Crystal & Symmetry & Case & Method & Remark & Result & measured \\
\hline
NiPt & P$\bar{6}$m2, hexagonal & - & LDA & - & volume 12.8 Å^3/atom & - \\
Cu3Au-type VPt$_3$ & - & - & LDA & - & magnetization M 0.31 μ_B/atom & saturation moment per atom = 0.025 μB (4.2 K, high-field magnetization to 150 kOe) \\
GaAl$_5$P$_2$Sb$_4$ & Cm, monoclinic & - & PET-OMat-S (machine-learned potential) & - & wavenumber of the lowest-lying optical phonon at the Brillouin zone centre (negative if imaginary) 46.26 cm⁻¹ & - \\
In$_2$Ga$_2$P$_3$As & R3m, rhombohedral & +3% uniaxial strain parallel to [0001] & r2SCAN & - & average lateral strain -0.603 % & - \\
CdZnSi$_2$S$_6$ & R3, rhombohedral & applied [11$\bar{2}$0]–[1$\bar{1}$00] shear of +2.25% & HSE06@PBE & - & theoretical direct gap E$_g$,dir 2.411 eV & - \\
InAl$_5$P$_6$ & P3m1, trigonal & - & PET-OMAD-S+D3(BJ) (machine-learned potential) & - & wavenumber of the lowest-lying optical phonon at the Brillouin zone centre (negative if imaginary) 43.69 cm⁻¹ & - \\
InCu7O4 & C2/m & -1% uniaxial strain along [001] & MACE-MPA-0+D3(BJ) (machine-learned potential) & - & elastic strain energy 0.073 meV/atom; tension-positive uniaxial stress -0.175 GPa & - \\
h-BN & - & +1.5% uniaxial strain parallel to [0001] & non-SCC DFTB+LJ (tight binding) & doubtful & hole effective mass (harmonic mean over directions) 0.956 m_0 & - \\
InBAlN$_3$ & P3m1, trigonal & - & BLYP & - & average electron effective mass 0.29 m_0 & - \\
YGaO3 & C2/m & - & PBEsol & - & Y-site bond length averaged over the 6 nearest neighbours 2.257 Å & - \\
baddeleyite-type HfO$_2$ & - & - & LDA & - & calculated density 10.56 g cm⁻³; mean nearest-neighbour distance 2.054 Å; lattice constant a 5.037 Å; lattice parameter b 5.128 Å; c lattice constant 5.198 Å; conventional unit-cell parameter β 99.59 degrees & density = 10.3 g/cm³ (monoclinic, powder), a = 5.117, b = 5.175, c = 5.291 Å (on the paper's own axes) \\
Sn$_3$GeO$_4$ & Cm, monoclinic & - & LDA & - & volume 16.0 Å^3/atom & - \\